When cubic perovskite cesium calcium fluoride (Pm$\bar{3}$m) ((001) in-plane biaxial strain of +1%) is calculated with LDA, the volume per atom is 18 Å³ per atom.
When LaAgPbSb (P4/nmm) ((110) in-plane biaxial strain of +4.5%) is calculated with PET-OMAD-S (machine-learned potential), the volume per atom is 28 Å³ per atom.
We ran PW91 on Hg$_{6}$S$_{3}$SeTe$_{2}$ (P3m1) and found that its volume per atom is 30 Å³ per atom.
In the lab, unstrained Sr2ZnN2 (I4/mmm) shows a volume of 19.24 Å³/atom (diffraction). We ran LDA on Sr$_{2}$ZnN$_{2}$ (I4/mmm) ((100) in-plane biaxial strain of +1%) and found that its volume per atom is 18 Å³ per atom.
When niobium phosphide (P$\bar{6}$m2) is calculated with AM05, the volume per atom is 15 Å³ per atom.
When ScInO$_{3}$ (C2/m) is calculated with SevenNet-0 (machine-learned potential), the volume per atom is 13 Å³ per atom.
When CuAu-I-type GaAs$_{0.5}$Sb$_{0.5}$ (-1% [001] uniaxial strain) is calculated with GGA-PBEsol, the volume per atom is 26 Å³ per atom.
We ran SevenNet-l3i5 (machine-learned potential) on ordered Sn$_{0.75}$Ge$_{0.25}$O$_{2}$ (Immm) and found that its volume per atom is 12 Å³ per atom.
When ordered W$_{0.5}$Mo$_{0.5}$N (C2/m) (+0.5% [010] uniaxial strain) is calculated with MACE-MPA-0 (machine-learned potential), the volume per atom is 10 Å³ per atom.
When ordered Ga$_{0.4}$Al$_{0.6}$As (I$\bar{4}$m2) ((001) in-plane biaxial strain of +0.8%) is calculated with GFN1-xTB (tight binding), the volume per atom is 23 Å³ per atom.
When ordered PbSe$_{0.2}$Te$_{0.8}$ (I4/mmm) is calculated with MACE-MPA-0 (machine-learned potential), the volume per atom is 34 Å³ per atom.
When Sn$_{3}$S$_{4}$Se$_{2}$ (C2/m) (C2/m-ordered, unlike-pair fraction 44%) is calculated with PBE+D3(BJ), the volume per atom is 23 Å³ per atom.
We ran GGA-PBEsol on Pt6CuAl (P4/mmm) and found that its volume per atom is 14 Å³ per atom.
We ran RPBE on L10 NiPt (P4/mmm) (NSP calculation) and found that its volume per atom is 14 Å³ per atom.
In the lab, CdSe (P63mc) shows a volume of 28.05 Å³/atom (diffraction). We ran GGA-PBEsol on CdSe (Fm-3m) and found that its volume per atom is 22 Å³ per atom.
We ran PET-OMAD-S (machine-learned potential) on Y2In2AlN5 (R-3m) and found that its volume per atom is 12 Å³ per atom.
Experimentally, In2Ge2O7 (C2/m) at ambient pressure has a volume of 12.73 Å³/atom (300 K, diffraction). We ran GGA-PBEsol on thortveitite-type In2Ge2O7 (C2/m) (at 6 GPa) and found that its volume per atom is 12 Å³ per atom.
We ran AM05 on La$_{6}$MgInC$_{2}$ (P4/mmm) and found that its volume per atom is 28 Å³ per atom.
When Li6CuGa (P-6m2) is calculated with GGA-PBEsol, the volume per atom is 15 Å³ per atom.
When GeHfO$_{3}$ (Amm2) is calculated with r²SCAN, the volume per atom is 14 Å³ per atom.
When Na$_{4}$Ti$_{3}$V$_{2}$O$_{12}$ (P$\bar{3}$) is calculated with PBE+U, the volume per atom is 11 Å³ per atom.
When Sr$_{2}$BiNbO$_{6}$ (P4/mmm) is calculated with GGA-PBEsol, the volume per atom is 15 Å³ per atom.
When Sn4S7Se (P3m1) (+1.2% biaxial strain in the (0001) plane) is calculated with PET-MAD-S 1.6+D3(BJ) (machine-learned potential), the volume per atom is 24 Å³ per atom.
We ran GGA-PBE on PtNiSi2 (Pmc21) and found that its volume per atom is 14 Å³ per atom.